Calculated properties

## AuAgCu (Imm2)
SevenNet-l3i5 (machine-learned potential) results
remark: doubtful: it relaxed to a cell whose proportions differ from the given one's by over 8%
V/N: 16.1 Å³ per atom

## Al2 As3 Ga1 (Imm2)
PET-OMat-S (machine-learned potential) results
V/N: 23.6 Å³ per atom

## hcp Ca
MEAM (force field) results
V/N: 43.5 Å³ per atom
experimental value: Ca (Fm-3m): volume = 43.93 Å³/atom (298 K, diffraction)

## Br2 Cd2 Cl4 Cs1 K1 (I4/mmm)
r²SCAN results
V/N: 30.2 Å³ per atom

## As2 Be1 Cs4 (R-3m)
r²SCAN results
V/N: 43.5 Å³ per atom

## C1 O6 Sr2 W1 (P-1)
r²SCAN results
V/N: 12.1 Å³ per atom

## wurtzite-derived Mg$_2$PN$_3$, (100)-plane biaxial strain: +2%
r2SCAN+D4 results
V/N: 11.0 Å³ per atom
experimental value: unstrained Mg2PN3 (Cmc21): volume = 10.87 Å³/atom (diffraction)

## Cu1 Mo1 Ni1 Ti3 (I4/mmm), (110)-plane biaxial strain: +1%
GGA-PBEsol results
V/N: 14.3 Å³ per atom

## C1 Ca2 La4 N1 Sn2 (I4/mmm)
MS0 results
V/N: 26.4 Å³ per atom

## SrGaInS4 (P4/nbm)
HSE06 results
V/N: 25.0 Å³ per atom

## Li2SrS2 (P-3m1)
PET-OMat-S (machine-learned potential) results
V/N: 20.6 Å³ per atom

## Al2 Ru1 (I4/mmm), uniaxial [110] strain of -1.5%
HSE06 results
V/N: 13.5 Å³ per atom

## Al4 Co1 Pt3 (R3)
EAM (force field) results
V/N: 14.8 Å³ per atom

## Al1 Ta2 (P-62m)
GGA-PBEsol results
V/N: 17.1 Å³ per atom

## Al1 Ir2 Y1 Zr1 (I-4m2), uniaxial [001] strain of -1.2%
r2SCAN+SOC results
V/N: 19.8 Å³ per atom

## InGa3As2Sb2 (Amm2)
r2SCAN+D4 results
V/N: 26.9 Å³ per atom

## Ag2 Hg1 S2 Se2 Sn1 (C2)
BEEF-vdW results
V/N: 28.0 Å³ per atom

## As3 Ga5 In1 Sb3 (P3m1)
PET-MAD-S 1.6 (machine-learned potential) results
V/N: 26.8 Å³ per atom

## Au4 Pt1 (I4/m)
GGA-PBEsol results
V/N: 16.6 Å³ per atom

## Pt5 Ta1 (C2/m), (001)-plane biaxial strain: +1.5%
MACE-MPA-0 (machine-learned potential) results
V/N: 16.0 Å³ per atom

## Bi1 S6 Sb2 Sc1 (R3m)
SevenNet-l3i5+D3(BJ) (machine-learned potential) results
V/N: 23.0 Å³ per atom

## GaAl4N2P3 (I-4m2), -0.8% biaxial strain in the (001) plane
SG4 results
V/N: 15.5 Å³ per atom

## Ru1 Ta2 (P4/mmm)
r2SCAN+SOC results
V/N: 16.4 Å³ per atom

## HfSnS2Te2 (P-3m1)
r2SCAN+rVV10 results
V/N: 26.5 Å³ per atom